Simulation summary

| Formula | Symmetry | System | Functional | Remark | Result | lab value |
|---|---|---|---|---|---|---|
| AlGaIn₂Sb₄ | Cm | - | GGA-PBE | - | formation energy -0.1 eV per atom | - |
| PdPtGe₂ | P2₁/m | (010) surface, 5.5-Å-thick slab | GGA-PBEsol | - | surface energy 1.4 J/m² | - |
| Bi2O2Se | I4/mmm | (101) surface, 11.2 Å film | GGA-PBE | - | surface energy 0.4 J/m² | - |
| In₃Pd₂ | P3̄m1 | - | DFT-LDA | doubtful: it includes the strain energy of another functional's geometry | formation energy -0.5 eV per atom | formation enthalpy = -276.2 kJ/mol (powder, 320 K, liquid-tin solution calorimetry) |
| zinc-blende AlAs | F-43m | (110) surface, 8.0 Å film | DFT-LDA | - | surface energy 0.9 J/m² | - |
| Al₅P₄As | I4̄ | Al_As (q = 0) center, cell size N_atoms = 40 | HSE06@PBE | - | theoretical widest gap near the Fermi level 0.662 eV; theoretical gap between filled and empty levels 0.662 eV; net spin moment of the cell 2 μB; largest spin moment on one atom 0.197 μB | - |
| Fe2Co3Ni3 | Pmmm | - | PET-OMat-S (machine-learned potential) | - | shear modulus (Hill average) 88.02 GPa; Young's modulus (Hill average) 227.2 GPa | - |
| NiPdSi₂ | Pmc2₁ | - | GGA-PBEsol | - | volume 13 Å³ per atom | - |
| BiAsSe2Te | R3m | sheet, 3 layers | PBE+D3(BJ) | - | mean distance to the nearest neighbour 2.805 Å; height between the outermost atoms 25.96 Å; mean spacing of the layers 9.467 Å | - |
| MnS | R3̄m | Cd_Mn center, 1/14 substitution | GGA-PBE | - | lattice constant a 3.664 Å; lattice constant c 8.891 Å; mean distance from the doped site to its 6 nearest neighbours 2.673 Å; change in volume per atom 1.829 % | - |
| Os₂CsO₆ | Fd3̄m | - | r²SCAN | doubtful: the average over energy may be far from the value at the Fermi level itself, and can even change the other way | density of states within about 0.4 eV of the Fermi level 0.598 states/eV per atom | - |
| SnSrO₃ | Imma | In_Sn center, 1/6 substitution | MACE-MPA-0 (machine-learned potential) | - | substitution energy 1.6 eV | - |